Simulation summary

MS-PBEl gives SnAuSb in Pmn2₁, #31 an average DOS within approximately ±0.2 eV of the Fermi level of 0.375 states/eV per atom.
GGA-PBEsol gives lithium peroxide in C2/m, #12 a mean atomic volume of 8.8 A^3/atom. Experimentally, LiO (P63/mmc) has a volume of 8.37 Å³/atom (diffraction).
mBEEF predicts that Ru₇PdSi₄ in I-42m, #121 has an average DOS within approximately ±0.4 eV of the Fermi level of 1.055 states/eV per atom.
WC predicts that Co₂MoB₂ in I4/mmm, #139 has an average DOS within approximately ±0.2 eV of the Fermi level of 0.674 states/eV per atom.